GeSi3C4 [P3m1], -1.5% biaxial strain in the (0001) plane by GGA-PBEsol (remark: without LO-TO splitting) => highest Γ-point phonon frequency 913 cm^-1
CoCuAl [F-43m] by GGA-PBEsol (remark: without LO-TO splitting) => highest Γ-point phonon frequency 316 cm^-1
C₂NbTa [P6̄, #174], at the lattice parameters of TaNbN₂ by GGA-PBEsol (remark: without LO-TO splitting) => highest Γ-point phonon frequency 842 cm^-1
O₈Si₃Sn [Fmm2, #42] by MACE-MPA-0 (machine-learned potential) (remark: without LO-TO splitting) => highest Γ-point phonon frequency 1154 cm^-1
LaO₆TiY₂ [P3m1, #156] by MACE-MPA-0 (machine-learned potential) (remark: without LO-TO splitting) => highest Γ-point phonon frequency 496 cm^-1
BiP4TaO10 [Pc] by MACE-MPA-0 (machine-learned potential) (remark: without LO-TO splitting) => highest Γ-point phonon frequency 919 cm^-1
RuSbAs [Pmn21] by PET-OMat-S (machine-learned potential) (remark: without LO-TO splitting) => highest Γ-point phonon frequency 266 cm^-1
GeSi [Pmma, #51], +2.4% (100) biaxial strain by LDA (remark: without LO-TO splitting) => highest Γ-point phonon frequency 467 cm^-1 [experiment: Si0.5Ge0.5 (diamond-type random alloy, Fd-3m): highest zone-centre phonon 490 cm⁻¹ (film, 300 K, Raman scattering)]